Calculated properties

AgVGe (P4/nmm), with the lattice vectors of MgVGe by r2SCAN → ρλ along the c-axis 17.77 10⁻¹⁶ Ω m²
ScTaP2 (R-3m) by MACE-MPA-0 (machine-learned potential) → lowest zone-centre optic mode frequency (negative when imaginary) 104.5 cm-1
A15 Cr3Si by SevenNet-0 (machine-learned potential) (remark: without LO-TO splitting) → maximum zone-center phonon frequency (no LO-TO splitting) 301 cm-1
CsK2CeCl6 (R3) by r2SCAN → magnetic moment 0.10 μB per atom
MgZnHfO4 (Imma) by PBEsol → volume 11.6 A^3/atom
NbAl2Mn3 (P4/mmm) by PBEsol → S-wave velocity of the polycrystalline material 3.545 km/s, Debye temperature from elastic wave velocities 501.4 K
SrMgNH (R3m) by HSE06 → calculated minimum direct band gap 3.045 eV
GaAl2BP4 (R3m), -1.2% biaxial strain in the (0001) plane by r2SCAN (remark: without LO-TO splitting) → maximum zone-center phonon frequency (no LO-TO splitting) 725 cm-1
ZrTiO4 (C2) by PBEsol → calculated E_gap 2.59 eV; vs lab value: ZrTiO4 (alloy, Pbcn): band gap = 3.65 eV (diffuse reflectance at room temperature)
Ga2S2Te (I41md), ε_biax = +1.5% in the (110) plane by PBEsol (remark: without LO-TO splitting) → maximum zone-center phonon frequency (no LO-TO splitting) 370 cm-1
MgAuZn2 (I4/mmm) by r2SCAN → density of electronic states g(E) within roughly 0.2 eV on either side of the Fermi level 0.191 states/eV per atom, mean magnitude of the group velocity on the Fermi surface 11.15 10⁵ m/s, Drude ħω_p (rms average over x, y and z) 6.863 eV, Drude ħω_p (ab-plane component) 7.380 eV, ω_p ∥ c 5.691 eV, orientation-averaged ρλ product 13.37 10⁻¹⁶ Ω m²
AlSb (P63/mmc), +2% biaxial strain in the (0001) plane, other dimensions held by PBEsol → average nearest-neighbour interatomic distance 2.885 Å, distance from antimony to the closest atom in its first coordination shell 2.885 Å, longest center-to-vertex distance in the Sb coordination polyhedron 2.885 Å
TiAg2 (P4/nmm) by PBEsol → volume 16.6 A^3/atom
KTaSe2 (P-6m2) by r2SCAN → directionally averaged hole effective mass (harmonic mean) 0.641 m_0
In3GaP2Sb2 (Cm) by rev-vdW-DF2 (remark: doubtful: it includes the strain energy of another functional's geometry) → formation energy per atom -0.10 eV per atom
Hf4Ge3C (Pm-3m) by PBEsol (remark: doubtful: the cell and its end members may not have kept one structure) → mixing enthalpy with respect to Fm-3m HfC and Fm-3m HfGe 318.2 meV/atom
W2NiB2 (Immm) by r2SCAN+rVV10 → density of electronic states g(E) within roughly 0.2 eV on either side of the Fermi level 0.287 states/eV per atom
Sr4NiPtCu2P4 (Imm2), ε_biax = -1% in the (001) plane by r2SCAN+SOC → density of electronic states g(E) within roughly 0.4 eV on either side of the Fermi level 0.315 states/eV per atom, strain-induced change in total energy 1.926 meV/atom, half-trace of the in-plane stress tensor (compression negative) -1.501 GPa
Cs2AgCl7 (I4/mmm) by MACE-MPA-0 (machine-learned potential) → lowest zone-centre optic mode frequency (negative when imaginary) 31.24 cm-1
SrHgF4 (P4/mmm), on the lattice of CaHgF4 by r2SCAN → strong optical absorption onset E_onset at 10 μm⁻¹ 4.933 eV, reflectance (589 nm) 6.030 %, refractive index at 589 nm 1.651, optical constant k at λ = 589 nm 0.000, refractive index at 193 nm 1.693, optical constant k at λ = 193 nm 0.309
MgSiO3 (R3c) by r2SCAN → single-crystal elastic constant C13 119.8 GPa, single-crystal elastic constant C33 414.4 GPa, single-crystal elastic constant C44 147.3 GPa, Hill-averaged Poisson ratio 0.236, polycrystalline P-wave velocity 10.69 km/s, S-wave velocity of the polycrystalline material 6.287 km/s; vs lab value: MgSiO3 (orthorhombic): Poisson's ratio = 0.216 (single crystal, 298 K, Hill average from single-crystal elastic constants, Brillouin scattering); MgSiO3 (perovskite, Pnma): longitudinal speed of sound = 10.86 km/s (298 K, ultrasonic), transverse speed of sound = 6.69 km/s (298 K)
TiGeO4 (Cmmm), -0.75% uniaxial strain along [001] by DSH → calculated E_gap 3.77 eV
Sc4PSe3 (Pm-3m), +2% biaxial strain in the (111) plane, other dimensions held by r2SCAN → density of electronic states g(E) within roughly 0.2 eV on either side of the Fermi level 0.510 states/eV per atom, strain-induced change in total energy 10.21 meV/atom, half-trace of the in-plane stress tensor (compression negative) 3.912 GPa
Mg6Tl2N (Fm-3m) by r2SCAN → density of electronic states g(E) within roughly 0.4 eV on either side of the Fermi level 0.371 states/eV per atom